Task: estimate the r2SCAN meta-GGA result for monoclinic Mn3Te4 [C2/m].
Answer: atomic volume 26.3 Å3/atom

Q: What does r2SCAN meta-GGA give for tetragonal Ti2CoPd5 [I4/mmm]?
A: The atomic volume is 14.3 Å3/atom.

Task: estimate the r2SCAN+rVV10 result for triclinic Bi2O2(SeO3) [P1] (no spin).
Answer: atomic volume 14.8 Å3/atom
In the lab, Bi2O2(SeO3) (Aem2) shows a volume of 15.91 Å³/atom (293 K, diffraction).

Task: estimate the r2SCAN meta-GGA result for tetragonal Nb4Fe4Ge3Si4 [I4/mmm].
Answer: atomic volume 13.7 Å3/atom

Q: What does r2SCAN+U give for V(OH)2 [P-3m1]?
A: The atomic volume is 8.4 Å3/atom.

Task: estimate the r2SCAN meta-GGA result for orthorhombic Cr2MoO6 [Pbcn].
Answer: atomic volume 10.2 Å3/atom

Q: What does r2SCAN meta-GGA give for monoclinic YFeScCrN4 [Cm]?
A: The atomic volume is 10.9 Å3/atom.

Q: What does r2SCAN meta-GGA give for orthorhombic Zr9C [Cmcm]?
A: The atomic volume is 21.5 Å3/atom.